{"compound": "BaAg2GaGe", "space_group": "I-4m2, tetragonal", "method": "HSE06", "remark": "doubtful: it includes the strain energy of another functional's geometry", "ΔHf [eV atom⁻¹]": -0.20}
{"compound": "SrMgAl4", "space_group": "P6/mmm, hexagonal", "system": "uniaxial strain ε = +2% along [11-20]", "method": "HSE06", "calculated VBM–CBM gap [eV]": 0.00}
{"compound": "MgZn3Se2Te2", "space_group": "P3m1", "system": "at 8 GPa", "method": "PBEsol", "remark": "without LO-TO splitting", "top zone-centre optical mode [1/cm]": 365}
{"compound": "TiNi2", "space_group": "Cmcm, orthorhombic", "system": "uniaxial strain ε = +1% along [010]", "method": "HSE06", "calculated VBM–CBM gap [eV]": 0.00}
{"compound": "ordered Mn3Al0.5Ga0.5N", "space_group": "Fm-3m, cubic", "method": "rMS-RPBEl", "calculated VBM–CBM gap [eV]": 0.00}
{"compound": "FrPbF3", "space_group": "R3c", "method": "r2SCAN+SOC", "ΔHf [eV atom⁻¹]": -2.61}
{"compound": "Cd5ZnSeS3Te2", "space_group": "Cm, monoclinic", "method": "HSE06", "shortest bond length from Cd to its first coordination sphere [Å]": 2.541, "maximum first-shell Cd–neighbour separation r_max [Å]": 2.837}
{"compound": "MgAs2", "space_group": "I4122", "method": "r2SCAN+rVV10", "ΔHf [eV atom⁻¹]": -0.41}
{"compound": "zinc-blende InP", "space_group": "F-43m", "method": "r2SCAN0", "calculated lowest direct bandgap [eV]": 2.266, "observed": "band gap 1.42 eV"}
{"compound": "hexagonal GaTe", "space_group": "P63/mmc", "system": "-2.4% uniaxial strain along [1-100]", "method": "rVV10", "density of states N(E) averaged over approximately EF ± 0.2 eV [states/eV per atom]": 0.024, "E_strained − E_unstrained [meV per atom]": 3.421, "longitudinal stress in uniaxial tension (+) or compression (−) [GPa]": -1.468}
{"compound": "YRuO3", "space_group": "Pnma", "method": "r2SCAN", "density of states N(E) averaged over approximately EF ± 0.4 eV [states/eV per atom]": 0.356, "spin polarization around the Fermi energy [%]": -73.88, "isotropic shear modulus μ (Hill approximation) [GPa]": 69.57, "E_Hill [GPa]": 187.3, "maximum atom-resolved spin moment [μ_B]": 0.671, "νH": 0.346, "observed": "ordered moment 0.33 μB (for Ru, 1.7 K, neutron powder diffraction)"}
{"compound": "RbBrF2", "space_group": "P63/mmc, hexagonal", "system": "(0001) in-plane biaxial strain of +1%", "method": "HSE06", "calculated lowest direct bandgap [eV]": 4.662, "E_strained − E_unstrained [meV per atom]": 0.305, "mean in-plane normal stress in the tension-positive convention [GPa]": 0.175}
{"compound": "HgBi2", "space_group": "P-3m1, trigonal", "method": "HSE06", "calculated VBM–CBM gap [eV]": 0.00}
{"compound": "Pd7Cd", "space_group": "Fm-3m", "system": "-1.2% uniaxial strain along [110]", "method": "r2SCAN", "density of states N(E) averaged over approximately EF ± 0.2 eV [states/eV per atom]": 1.350, "E_strained − E_unstrained [meV per atom]": 0.983, "longitudinal stress in uniaxial tension (+) or compression (−) [GPa]": -1.803}
{"compound": "Pd", "space_group": "Fm-3m", "method": "LAK", "density of states N(E) averaged over approximately EF ± 0.2 eV [states/eV per atom]": 2.348, "avg. Fermi velocity vF [10⁵ m/s]": 2.578, "intraband plasma frequency ωp (isotropic average) [eV]": 6.527, "directionally averaged resistivity–mean free path product [10⁻¹⁶ Ω m²]": 5.218, "observed": "plasma energy 5.46 eV (Drude fit by eye to infrared optical constants)"}
{"compound": "HfAuGa", "space_group": "F-43m, cubic", "system": "(001) in-plane biaxial strain of +1%", "method": "PBEsol", "E_strained − E_unstrained [meV per atom]": 1.860, "mean in-plane normal stress in the tension-positive convention [GPa]": 1.626}
{"compound": "ordered Cd0.25Hg0.25Zn0.5S", "space_group": "Cm, monoclinic", "system": "uniaxial strain ε = +0.75% along [010]", "method": "PBEsol", "calculated VBM–CBM gap [eV]": 0.93}
{"compound": "ordered Zr0.5Ti0.5", "space_group": "P-3m1, trigonal", "system": "superlattice period 4 + 4", "method": "HSE06", "calculated VBM–CBM gap [eV]": 0.00}
{"compound": "ordered CdS0.75Se0.25", "space_group": "Cm, monoclinic", "method": "PBEsol", "ΔHf [eV atom⁻¹]": -0.62}
{"compound": "GaAlB2Sb4", "space_group": "Pmm2", "system": "+3% biaxial strain in the (001) plane", "method": "PBEsol", "lowest q = 0 optical phonon frequency ν_opt (minus sign if imaginary) [1/cm]": 65.93}
{"compound": "ordered Al2S2Te0.5Se0.5", "space_group": "Cm, monoclinic", "system": "(100) in-plane biaxial strain of -4.5%", "method": "r2SCAN+D3(BJ)", "lowest q = 0 optical phonon frequency ν_opt (minus sign if imaginary) [1/cm]": 39.82}
{"compound": "Rb2AgRhH6", "space_group": "P-3m1, trigonal", "system": "(0001) in-plane biaxial strain of -4.5%", "method": "optB88-vdW", "cell volume per atom [A^3/atom]": 14.9}
{"compound": "Eu2AgMg", "space_group": "Amm2, orthorhombic", "method": "PBEsol", "avg. Fermi velocity vF [10⁵ m/s]": 2.082, "spin polarization around the Fermi energy [%]": 48.79, "isotropic shear modulus μ (Hill approximation) [GPa]": 11.93, "E_Hill [GPa]": 31.11, "maximum atom-resolved spin moment [μ_B]": 7.003, "νH": 0.303}
{"compound": "Sr3GeO5", "space_group": "P-43m, cubic", "system": "at 5 GPa", "method": "TPSSh", "calculated VBM–CBM gap [eV]": 3.59}
{"compound": "CdGaAlSeS2Te", "space_group": "P1, triclinic", "method": "PBEsol", "mh* (harmonic average over directions) [m_e]": 0.361, "isotropic shear modulus μ (Hill approximation) [GPa]": 20.33, "E_Hill [GPa]": 51.77, "νH": 0.274, "aggregate compressional wave velocity VP [km s⁻¹]": 3.802}
{"compound": "ScRu2P2", "space_group": "I4/mmm, tetragonal", "method": "AM05", "calculated VBM–CBM gap [eV]": 0.00}
{"compound": "Ca2MgNAs", "space_group": "P4/mmm, tetragonal", "method": "LDA", "ΔHf [eV atom⁻¹]": -1.33}
{"compound": "Mg2AsH", "space_group": "R-3m, rhombohedral", "method": "vdW-DF", "lowest q = 0 optical phonon frequency ν_opt (minus sign if imaginary) [1/cm]": 205.9}
{"compound": "BiSeBr", "space_group": "P21/m, monoclinic", "system": "+3.38% shear, axes [010] and [100]", "method": "rVV10", "lowest q = 0 optical phonon frequency ν_opt (minus sign if imaginary) [1/cm]": 26.79}
{"compound": "Sn6TeSe3", "space_group": "Amm2", "method": "rVV10", "remark": "without LO-TO splitting", "top zone-centre optical mode [1/cm]": 149}
{"compound": "SrAgCuZn", "space_group": "R3m, rhombohedral", "method": "PBEsol", "ΔHf [eV atom⁻¹]": -0.15}
{"compound": "Hf2TiZr6Ag3", "space_group": "Cmmm, orthorhombic", "system": "(001) in-plane biaxial strain of -1.5%", "method": "SevenNet-l3i5 (machine-learned potential)", "remark": "without LO-TO splitting", "top zone-centre optical mode [1/cm]": 207}